{"formula": "Mg₄PdBi", "sg": "C2/c, No. 15", "xc": "PET-OMat-S (machine-learned potential)", "cell volume per atom [A^3/atom]": 23.4}
{"formula": "Ni₄MnFe₃", "sg": "I4/mmm, No. 139", "xc": "PET-OMat-S (machine-learned potential)", "cell volume per atom [A^3/atom]": 11.3}
{"formula": "CsGaCl3", "sg": "P-1", "xc": "SevenNet-l3i5 (machine-learned potential)", "cell volume per atom [A^3/atom]": 38.5}
{"formula": "Ta₄Rh₅In", "sg": "P4/mmm, No. 123", "xc": "PBEsol", "cell volume per atom [A^3/atom]": 15.5}
{"formula": "La2CeIn2", "sg": "Immm", "xc": "PBEsol", "cell volume per atom [A^3/atom]": 29.8}
{"formula": "La₃PS₂", "sg": "C2/m, No. 12", "xc": "PBEsol", "cell volume per atom [A^3/atom]": 25.2}
{"formula": "Ni₅Si₂", "sg": "Cccm, No. 66", "xc": "r²SCAN+rVV10", "cell volume per atom [A^3/atom]": 10.7}
{"formula": "wurtzite ZnO", "sg": "P63mc", "experiment": "volume = 11.90 Å³/atom (293 K, diffraction)", "xc": "WC", "cell volume per atom [A^3/atom]": 11.7}
{"formula": "ordered Cs₁.₅Rb₀.₅PdSe₂", "sg": "Cm, No. 8", "xc": "HSE06", "cell volume per atom [A^3/atom]": 32.1}
{"formula": "BiNbO₄", "sg": "I4₁/a, No. 88", "experiment": "BiNbO4 (P-1): volume = 13.55 Å³/atom (diffraction)", "xc": "HSE06", "cell volume per atom [A^3/atom]": 13.3}
{"formula": "Hg₆AsP₃Cl₄", "sg": "P1, No. 1", "xc": "rev-vdW-DF2", "cell volume per atom [A^3/atom]": 27.5}
{"formula": "Nb₂W₈Mo", "sg": "C2/m, No. 12", "xc": "PET-MAD-S 1.6 (machine-learned potential)", "cell volume per atom [A^3/atom]": 16.3}